Crystal; Space group; Case; Method; Result; measured
Zr2Ge; I4/mcm; -; r2SCAN meta-GGA; energy of formation -0.82 eV/atom; -
Hf2RuGe2; P4/mbm; -; HSE06 hybrid DFT; density of states within about 0.2 eV of the Fermi level 0.233 states/eV per atom; -
LaBiO2Te(100); I4mm; 6.1 Å thick layer; HSE03; ionization energy 4.69 eV; -
Ga2AlN3; P-4m2; -; OFR2; "calculated widest gap near the Fermi level 2.377 eV; calculated gap between filled and empty levels 2.377 eV"; Ga2AlN3 (alloy, P63mc): band gap = 4.09 eV (film, photoluminescence peak)